Crystal; Space group; Method; Result; experimental value
Sc2Co2Sn; No. 71; r2SCAN meta-GGA; "logarithmic derivative of the magnetic moment with respect to volume 3.14; bulk modulus (K) 97.8 GPa"; -
LaRu2B2; No. 70; r2SCAN meta-GGA; "lanthanum 5d occupation number per atom 1.9; normalized first moment of the occupied La 5d projected density of states about EF -2.70 eV; lanthanum 4f occupation number per atom 0.2; normalized first moment of the occupied La 4f projected density of states about EF -1.63 eV; ruthenium 4d occupation number per atom 7.2; normalized first moment of the occupied Ru 4d projected density of states about EF -2.52 eV"; -
SrAgAl3; Cmcm; r2SCAN meta-GGA; "absorptive part of the interband relative permittivity at 3 eV 16; absorptive part of the interband relative permittivity at 5 eV 4.0"; -
CrNi3As4; No. 10; r2SCAN meta-GGA; "Bader volume averaged over Cr sites 10.6 Å3; Bader volume averaged over Ni sites 11.1 Å3; Bader volume averaged over As sites 18.4 Å3"; -
Ag2CuPSe4; No. 82; r2SCAN shifted to the HSE06 gap; "refractive index n (λ → ∞) 3.00; electronic contribution to the dielectric constant 8.97; refractive index at 589 nm 3.73; long-wavelength refractive-index anisotropy 0.002; birefringence value (Δn) at λ = 589 nm 0.083; photon energy hν at the 1 per micron onset of direct absorption 1.31 eV"; -
BaPtBi; No. 74; r2SCAN+rVV10; "barium 5p occupation number per atom 6.0; normalized first moment of the occupied Ba 5p projected density of states about EF -13.35 eV; platinum 5d occupation number per atom 9.3; normalized first moment of the occupied Pt 5d projected density of states about EF -2.53 eV; bismuth 6s occupation number per atom 1.8; normalized first moment of the occupied Bi 6s projected density of states about EF -10.55 eV"; -
Nb2VCo9; No. 123; r2SCAN meta-GGA; "absorptive part of the interband relative permittivity at 0.5 eV 30; absorptive part of the interband relative permittivity at 0.75 eV 27; absorptive part of the interband relative permittivity at 1 eV 28; absorptive part of the interband relative permittivity at 1.25 eV 40; absorptive part of the interband relative permittivity at 1.5 eV 51; absorptive part of the interband relative permittivity at 2 eV 50"; -
AgSbS2; P21/m; r2SCAN+rVV10; calculated SOC-corrected minimum direct gap 1.22 eV; AgSbS2 (miargyrite, monoclinic, Cc): band gap 1.72 eV (powder, diffuse reflectance spectroscopy)
Ca3VPd12; No. 123; r2SCAN meta-GGA; magnetization M 0.00 μB per atom; -
YAgAu; No. 107; r2SCAN meta-GGA; "avg. Bader charge (Y) 1.75 e; avg. Bader charge (Ag) -0.56 e; avg. Bader charge (Au) -1.18 e"; -
CaAu11Si; No. 12; r2SCAN meta-GGA; "reflectance at 450 nm 51 %; reflectance at 550 nm 65 %; reflectance at 633 nm 70 %; reflectance at 650 nm 70 %"; -
ErCd2; No. 191; r2SCAN meta-GGA; "G-modulus 35.8 GPa; Young's modulus 90.7 GPa; transverse contraction ratio 0.27; density ρ 9.21 g/cm3; bulk modulus (K) 62.2 GPa; universal anisotropy index A^U 0.36"; -
NiRhCu4; No. 123; r2SCAN meta-GGA; "real part ε1 of the complex permittivity for 633 nm light -11; imaginary dielectric function ε2(633 nm) 19"; -
Mn2NiCuSb2; No. 160; r2SCAN meta-GGA; "magnitude of the Cu quadrupole coupling constant 0.237 MHz; frequency of the uppermost Cu NQR line 0.118 MHz"; -
NbS2; No. 166; r2SCAN+rVV10; "real part ε1 of the complex permittivity for 633 nm light -0.71; imaginary dielectric function ε2(633 nm) 6.1"; -
anti-Ruddlesden-Popper Sr4Sb2O; -; r2SCAN+rVV10; "band gap pressure coefficient -35.0 meV/GPa; calculated hydrostatic deformation potential of the gap (dE_g/dlnV) 1.63 eV; calculated dE_g^dir/d ln V 1.61 eV; bulk modulus (K) 46.7 GPa"; -
K3Hg(NO2)4(NO3); No. 62; HSE06 hybrid DFT; "calculated minimum vertical gap between the valence and conduction bands 4.23 eV; calculated Eg (with SOC) 4.22 eV; calculated SOC-corrected minimum direct gap 4.22 eV"; -
Sc4RuIr2; R-3m; r2SCAN meta-GGA; "reflectance trough wavelength 490 nm; reflectivity at the dip 37 %"; -
Hf5Ru6In; No. 71; r2SCAN meta-GGA; maximum ρλ over the transport axes 26.1 ×10⁻¹⁶ Ω m²; -
Sr2YbReO6; Fm-3m; r2SCAN meta-GGA; "absorptive part of the interband relative permittivity at 3 eV 0.56; absorptive part of the interband relative permittivity at 5 eV 4.2"; -
Sm2Ir3Ge5; No. 72; r2SCAN meta-GGA; avg. Im ε_inter for λ from 800 to 2500 nm 27; -
CoIr2Zn; R3m; r2SCAN meta-GGA; "maximum ρλ over the transport axes 15.9 ×10⁻¹⁶ Ω m²; spin polarisation of the current 23 %"; -
Li2Sm2Ge3; No. 63; r2SCAN meta-GGA; "elastic tensor component C11 137 GPa; elastic tensor component C12 27.7 GPa; elastic tensor component C13 48.0 GPa; elastic tensor component C22 159 GPa; elastic tensor component C23 30.7 GPa; elastic tensor component C33 112 GPa"; -
SrPd2SiP; I4mm; r2SCAN meta-GGA; "L* 73; CIELAB red-green coordinate a* 5; b* value 15; C* (CIELAB color) 16"; -